DFT results

Calculations on ordered Sc₀.₂₅Ga₀.₅Al₀.₂₅N (P4̄2m) (at 12 GPa) with PBEsol yield a volume of 11 Å³/atom.

With rVV10, we obtain for TaSi3C2Ge2 (P3m1) a volume of 16 Å³/atom.

With MACE-MPA-0 (machine-learned potential), we obtain for ordered CuIn₀.₅Al₀.₅O₂ (P3̄m1) a volume of 12 Å³/atom.

Calculations on HfZrMoN₃ (Imm2) with PBE yield a volume of 12 Å³/atom.

With GFN1-xTB (tight binding), we obtain for ordered Ge₀.₃₇₅Si₀.₆₂₅ (Cm) (-1.5% biaxial strain in the (100) plane) a volume of 23 Å³/atom.

Calculations on Ni2CuZn3 (P4/mmm) (-2% biaxial strain in the (110) plane) with PET-OMat-S (machine-learned potential) yield a volume of 12 Å³/atom.

With PET-OMAD-S (machine-learned potential), we obtain for TaNb2P3 (Fdd2) (+1.5% biaxial strain in the (001) plane) a volume of 16 Å³/atom.

Calculations on ordered Hf₀.₅Ti₀.₅N (P4/mmm) (at 4 GPa) with PBEsol yield a volume of 10 Å³/atom.

Calculations on K₂TaSbO₆ (P4/mmm) with r2SCAN yield a volume of 13 Å³/atom.

Calculations on InGa₃NSb₃ (R3m) with PET-OMAD-S (machine-learned potential) yield a volume of 24 Å³/atom.

With SevenNet-l3i5 (machine-learned potential), we obtain for Ca4Nb2O9 (P-3m1) a volume of 15 Å³/atom.

With PBEsol, we obtain for AlN (F-43m) a volume of 10 Å³/atom. When AlN (P63mc) is measured, the volume is 10.43 Å³/atom (diffraction).

Calculations on W2S3Se (P3m1) with r²SCAN+rVV10 yield a volume of 19 Å³/atom.

Calculations on alpha-cristobalite SiO2 (P41212) with r2SCAN yield a volume of 14 Å³/atom. Experiment gives it a volume of 14.36 Å³/atom (301 K, diffraction).

With PBEsol, we obtain for ordered Sc₀.₅In₀.₅N (C2/m) a volume of 12 Å³/atom.

With PET-OMat-S (machine-learned potential), we obtain for PtTi3GeSi3 (Pm) a volume of 16 Å³/atom.